First-principles data

* LaRh2Si2 [I4/mmm], (100) surface, 6.1 Å film: WC theoretical VBM–CBM gap 0.00 eV
* monoclinic TaCsSBr4 [C2, #5]: PET-MAD-S 1.6 (machine-learned potential) (remark: without LO-TO splitting) highest optical phonon frequency at Γ 474 cm-1
* monoclinic Al8Mo3 [C2/m, #12], (100) surface, 13.5 Å thick film: HSE06 theoretical VBM–CBM gap 0.00 eV
* ZrTiSn [P-62m], (10-10) surface, 19.3 Å film: HSE06 (remark: doubtful: it includes the strain energy of another functional's geometry) E_surf 2.07 J m⁻²
* tetragonal In2Ir2Sr [P4/nmm, #129]: HSE12s average DOS within approximately ±0.4 eV of the Fermi level 0.338 states/eV per atom
* NaCu3ZrSe2S2 [Cmm2]: LDA formation enthalpy -0.78 eV atom⁻¹
* orthorhombic SnAg2S2Se [Cmc21, #36], (100) surface, 18.3 Å thick film: HSE06 theoretical VBM–CBM gap 1.55 eV
* orthorhombic InAuAg2 [Imm2, #44]: MACE-MPA-0 (machine-learned potential) mixing enthalpy with respect to I4/mmm Ag3In and I4/mmm Au3In -34.06 meV per atom
* TaPdF6, chlorine at the fluorine position (site 1 of 2) in a sheet, substituted fraction x = 1/24: PBEsol energy of substitution 1.70 eV
* tetragonal Cd2SeTe [I-42d, #122], (110) surface, 8.9 Å thick film: PBEsol valence band maximum below the vacuum level 5.50 eV
* rhombohedral NiCoMo2Si2 [R3m, #160], (11-20) surface, 5.8 Å thick film: r2SCAN E_surf 2.00 J m⁻²
* T2-Ta5B2Si [I4/mcm, #140]: r2SCAN-L average DOS within approximately ±0.4 eV of the Fermi level 0.326 states/eV per atom
* perovskite CrInO3, (001) surface, 10.3 Å thick film: HISS (remark: not the ground state) total magnetic moment per atom 0.60 μB per atom
* orthorhombic Pb2MgSSe2 [Imm2, #44], (010) surface, 5.9 Å thick film: HSE06 nearest-neighbor distance averaged over all atoms 2.682 angstrom, extent of the slab's atomic coordinates along the surface normal 3.777 angstrom, closest atom–atom distance 2.606 angstrom
* tetragonal Ir5W4Mg [P4/mmm, #123]: PBEsol mean atomic volume 14.8 Å3/atom
* NiZrGe half-Heusler: PBEsol bulk modulus B 152 GPa
* rhombohedral Al3Cu [R-3m, #166], (11-20) surface, 7.0 Å thick film: PBEsol E_surf 1.17 J m⁻²
* cubic CuFeHf2 [Fm-3m, #225], (110) surface, 6.7 Å thick film: r2SCAN+rVV10 total magnetic moment per atom 0.07 μB per atom
* La2YFe9 [R-3m], neutral La vacancy, 36-atom cell, from the pure elements: r2SCAN ΔE_f 1.92 eV
* tetragonal In2La4O [I4/mmm, #139], neutral vacant oxygen site, 35-atom simulation cell, with respect to the elemental phases: MACE-MPA-0 (machine-learned potential) ΔE_f 6.32 eV
* triclinic WTa3S6Te2 [P1, #1], neutral vacant sulfur site (site 5 of 6), 24-atom simulation cell, with respect to the elemental phases: PET-OMat-S (machine-learned potential) (remark: doubtful: it includes the strain energy of another functional's geometry) ΔE_f 3.32 eV
* Hf4S4SeTe3 [P1], P substituting for Te (site 3 of 3), 1 in 6: r2SCAN-L (remark: doubtful: the average over energy may be far from the value at the Fermi level itself, and can even change the other way) average DOS within approximately ±0.4 eV of the Fermi level 0.179 states/eV per atom
* orthorhombic silver aluminum disulfide (AgAlS2) [Pna21, #33]: GW (G0W0@PBE) theoretical VBM–CBM gap 3.16 eV [measured: AgAlS2 (I-42d): band gap = 3.13 eV (single crystal, room-temperature gap)]
* rhombohedral Ge2Te3 [R-3m, #166]: r2SCAN average DOS within approximately ±0.2 eV of the Fermi level 0.532 states/eV per atom